First-principles data

compound, space group, case, method, result, lab value
MnB4, Pnnm, "+3% biaxial strain in the (100) plane, other dimensions held", AM05, computed energy band gap 0.0 eV, -
La2NiCuGe2, P-6m2, -, MACE-MPA-0 (machine-learned potential), Hill-averaged shear modulus G_H 25.18 GPa; Young's modulus (Voigt–Reuss–Hill average) 67.02 GPa; c11 110.6 GPa; c12 58.49 GPa; c13 46.05 GPa; c33 82.21 GPa, -
neptunium nitride, Fm-3m, -, HSE, "near-Fermi-level density of states (DOS, window half-width ≈ 0.2 eV) 0.456 states/eV per atom; spin polarization P close to the Fermi level 47.14 %; highest spin moment of any atom 3.021 μ_B", "ordered moment = 1.4 μB (for Np, on a polycrystal)"
MgTi2O4, Fd-3m, uniaxial strain ε = +2.4% along [111], r²SCAN, "near-Fermi-level density of states (DOS, window half-width ≈ 0.4 eV) 0.601 states/eV per atom; strain energy 3.438 meV atom⁻¹; stress along the uniaxial loading direction (positive for tension) 4.520 GPa", -
Sc3CoRh2Pt6, C2/m, -, PET-OMat-S (machine-learned potential), mean atomic volume 16 Å³ per atom, -
Fe2Mn3Pt, P-3m1, biaxially strained by -1.2% in the (0001) plane, revTPSS, net spin moment 1.8 μB per atom, -
LuCrRh6, P4/mmm, -, GGA-PBEsol, incompressibility 235 GPa, -
spinel nickel germanate, -, under 2.5 GPa pressure, GGA-PBEsol, net spin moment 0.6 μB per atom, -
HfIrSn, Pnma, -, GGA-PBEsol, "near-Fermi-level density of states (DOS, window half-width ≈ 0.4 eV) 0.471 states/eV per atom; relative energy vs. the P-62m polymorph 171.3 meV atom⁻¹", -
Zr3As4, I-43d, uniaxial strain ε = -1.6% along [001], SevenNet-0 (machine-learned potential), mean atomic volume 20 Å³ per atom, -
chlorine, Pbca, under 8 GPa pressure, HSE06+D3, computed energy band gap 3.4 eV, -
In2AlGaSe4, P1, biaxially strained by +0.8% in the (010) plane, vdW-DF-C09, "computed direct gap E_g,dir 0.937 eV", -
HfOs4Zn2Ge, P4/mmm, -, WC, computed energy band gap 0.0 eV, -
Mn2Au3Al, P4mm, -, WC, net spin moment 1.3 μB per atom, -
alpha-bismuth(III) oxide, P21/c, uniaxial strain ε = +1% along [100], r²SCAN, effective mass of electrons 0.94 m₀, -
La4CoPdSn8, Cm, -, GGA-PBEsol, mean atomic volume 26 Å³ per atom, -